Simulation summary

With PET-OMAD-S (machine-learned potential), we obtain for GePb2C2 (R3m) a mean atomic volume of 18.4 Å³ per atom.

With PET-OMat-S (machine-learned potential), we obtain for CdSnAs2 (P-4m2) a Hill shear modulus of 18.44 GPa, a polycrystalline Young's modulus (Hill) of 48.48 GPa, a relative energy vs. the I-42d polymorph of 14.78 meV per atom, a Poisson's ratio from the Hill-averaged bulk and shear moduli of 0.314, a polycrystalline longitudinal sound velocity of 3.568 km s⁻¹ and an aggregate shear-wave velocity V_S of 1.857 km s⁻¹. As measured, CdSnAs2 (I-42d) has a Young's modulus of 75.3 GPa and a transverse speed of sound of 2.06 km/s.

With PET-MAD-S 1.6 (machine-learned potential), we obtain for tetragonal Sc2AlN3 (P4/mmm) a second-order elastic constant C44 of 196.6 GPa, a Poisson's ratio from the Hill-averaged bulk and shear moduli of 0.168, a polycrystalline longitudinal sound velocity of 10.24 km s⁻¹, an aggregate shear-wave velocity V_S of 6.463 km s⁻¹ and a Debye characteristic temperature from elastic data of 969.9 K.

Calculations on cubic gallium arsenide (Pa-3) (lattice fixed to that of InAs) with B3LYP (remark: doubtful: the run may have ended in a false, metastable or unconverged electronic or spin state) yield a calculated minimum direct energy gap of 0.534 eV. As measured, unstrained GaAs (zincblende, F-43m) has a band gap of 1.43 eV.

With MACE-MPA-0 (machine-learned potential), we obtain for cubic PbCaZrSnO6 (F-43m) a mean atomic volume of 14.2 Å³ per atom.

With DFT (PBE), we obtain for orthorhombic ordered CdSe0.5S0.25Te0.25 (Pmm2) (+3% strain along the [100] axis, no transverse cell relaxation) a CBM effective mass of 0.05 m0.

With PET-OMAD-S (machine-learned potential), we obtain for tetragonal Ge3C (P-4m2) a second-order elastic constant C44 of 76.79 GPa, a Poisson's ratio from the Hill-averaged bulk and shear moduli of 0.268, a theoretical Vickers hardness (H_v, empirical model) of 8.613 GPa, a polycrystalline longitudinal sound velocity of 5.627 km s⁻¹, an aggregate shear-wave velocity V_S of 3.168 km s⁻¹ and a Debye characteristic temperature from elastic data of 409.8 K.

With DFT (PBEsol), we obtain for orthorhombic MnAl6 (biaxial ε_∥ = +2.25%, (001) plane) a mean density of states in a window of roughly ±0.4 eV centred on E_F of 0.355 states/eV per atom.

With AM05, we obtain for SiO2 (C2/c) (-0.8% biaxial strain in the (010) plane) a mean atomic volume of 15.5 Å³ per atom. Measurements on unstrained SiO2 (C2/c) find a volume of 17.22 Å³/atom (diffraction).

With hybrid DFT (HSE06), we obtain for cubic magnesium plumbide (Fm-3m) (2 GPa) a calculated minimum direct energy gap of 0.955 eV.

Calculations on monoclinic Si2CO6 (C2) with DFT-LDA yield a CBM effective mass of 0.78 m0.

Calculations on ZrBr4 (P2/c) with r²SCAN+D3(BJ) (remark: doubtful) yield a directional harmonic mean hole mass ⟨1/m_h*⟩⁻¹ of 1.265 m0.

Calculations on La3PbC (Pm-3m) with SCAN yield a mean density of states in a window of roughly ±0.2 eV centred on E_F of 0.474 states/eV per atom, a Hill shear modulus of 43.51 GPa, a polycrystalline Young's modulus (Hill) of 106.4 GPa, a second-order elastic constant C11 of 134.2 GPa, a second-order elastic constant C12 of 28.93 GPa and a second-order elastic constant C44 of 38.29 GPa.

Calculations on rhombohedral Zr4GeO10 (R-3m) with DFT (PBEsol) yield a mean atomic volume of 10.5 Å³ per atom.

With DFT (PBEsol), we obtain for trigonal Ge3C2S2 (P3) (biaxial ε_∥ = +2%, (0001) plane) a mean atomic volume of 19.5 Å³ per atom.

Calculations on FePt2Cu (P4/mmm) with DFT (PBE) (remark: not the ground state; doubtful: it includes the strain energy of another functional's geometry) yield an E_f of -0.15 eV atom⁻¹.

Calculations on monoclinic ordered Mg0.5Cd0.25Zn0.25O (Pm) with MACE-MPA-0 (machine-learned potential) (remark: without LO-TO splitting) yield a maximum zone-center phonon frequency (no LO-TO splitting) of 542 cm-1.

With PBE+U, we obtain for tetragonal ordered W0.75Mo0.25Se3 (P4) a CBM effective mass of 0.31 m0.

Calculations on monoclinic ordered Hf0.25Ti0.75O2 (P2) (biaxial ε_∥ = +3%, (001) plane) with DFT (PBE) (remark: doubtful) yield a CBM effective mass of 2.92 m0.

With DFT (r2SCAN), we obtain for rhombohedral HfSn3S8 (R-3m) (biaxial ε_∥ = +1%, (0001) plane) a CBM effective mass of 0.42 m0.

Calculations on alumotantite (aluminum tantalate) with HSE06@PBE yield a calculated minimum direct energy gap of 5.235 eV.

With DFT (r2SCAN), we obtain for RhCo (R-3m) a net magnetic moment μ of 1.39 μB/atom.

Calculations on perovskite SrTaNO2 (biaxial ε_∥ = +4.5%, (100) plane) with DFT (PBEsol) yield a directional harmonic mean hole mass ⟨1/m_h*⟩⁻¹ of 0.392 m0, a strain energy per atom of 61.74 meV per atom and a mean in-plane stress (negative in compression) of 16.00 GPa.

With DFT (PBEsol), we obtain for TiGeSi2O8 (Immm) (-2% biaxial strain in the (100) plane) a CBM effective mass of 1.00 m0.

Calculations on tetragonal FeGa2Se4 (P-42m) with DFT (PBE) (remark: not the ground state) yield a net magnetic moment μ of 0.57 μB/atom.

Calculations on rhombohedral Li2I3 (R-3c) (2 GPa) with CHGNet 0.3.0 (machine-learned potential) yield a mean atomic volume of 28.7 Å³ per atom.

With CHGNet 0.3.0 (machine-learned potential), we obtain for orthorhombic lanthanum diantimonide (Cmcm) (biaxial ε_∥ = +0.5%, (001) plane) (remark: doubtful: it relaxed to a cell whose proportions differ from the given one's by over 8%) a strain energy per atom of 0.270 meV per atom and a mean in-plane stress (negative in compression) of 0.292 GPa.

With DFT-LDA, we obtain for Mo4SSeTe6 (P3m1) a calculated bandgap of 0.00 eV.

Calculations on PtCoNi6 (R-3m) with PET-OMat-S (machine-learned potential) yield a mean atomic volume of 11.6 Å³ per atom.

With DFT (PBE), we obtain for trigonal CoZnTe2 (P3m1) (biaxial ε_∥ = +1.5%, (11-20) plane) a net magnetic moment μ of 0.52 μB/atom.

With revPBE, we obtain for trigonal Mn2FeO3 (P-3m1) a net magnetic moment μ of 0.00 μB/atom.

Calculations on TlGeI3 (R3m) (on the lattice of CsGeI3) with GW (G₀W₀@PBE) yield a calculated minimum direct energy gap of 1.311 eV.